compound & symmetry & case & functional & result & measured \\
\hline
ScFeF6 & R-3 & - & DFT-r2SCAN & maximum on-site magnetic moment 4.06 Bohr magnetons; spontaneous magnetization 0.00 T; magnetic energy difference ΔE = E_other − EFM (lowest-energy other order) -3 meV per magnetic atom & - \\
Rh7Sc4Si6 & Im-3m & - & DFT-PBEsol & ΔEf -1.12 eV/atom & - \\
CuMgAs & P-62m & - & DFT-r2SCAN & atomic volume 16.1 Å³/atom & CuMgAs (P4/nmm): volume 16.31 Å³/atom (diffraction) \\
IrRuNb2Ge2 & Pmc2_1 & - & DFT-r2SCAN & magnetic moment 0.00 Bohr magnetons per atom & - \\
PbCl2 (lead chloride) & P-6 & - & r2SCAN+rVV10 & calculated VBM–CBM gap 4.04 eV & PbCl2 (orthorhombic, Pnma): band gap 4.88 eV (298 K) \\
AlYI & P-3m1 & - & r2SCAN+rVV10 & atomic volume 29.9 Å³/atom & - \\
ZnTe & F-43m & - & DFT-PBE & theoretical density 5.43 g/cm³; atomisation energy per atom 2.23 eV/atom & density 5.636 g/cm³ (300 K), cohesive energy 107 kcal/mol, or 2.32 eV per atom \\
Fe3GeO6 & Cc & - & r2SCAN+U & maximum on-site magnetic moment 3.92 Bohr magnetons; spontaneous magnetization 0.97 T; magnetic energy difference ΔE = E_other − EFM (lowest-energy other order) -113 meV per magnetic atom & - \\
rock-salt MgS & Fm-3m & - & DFT-HSE06 & calculated min. direct gap 4.82 eV & - \\
SrSeO4 (strontium selenate) & I4_1/a & - & DFT-PBE & magnetic moment 0.00 Bohr magnetons per atom & - \\
PbBeO4H4 & P2_1 & compare: mixture & RPBE & bandgap computed using the RPBE functional 3.77 eV & - \\
chalcopyrite lithium indium telluride & I-42d & - & DFT-r2SCAN & theoretical density 4.69 g/cm³; formation energy with respect to competing phases -55 meV/atom; atomisation energy per atom 2.91 eV/atom & density 4.87 g/cm³ (tetragonal) \\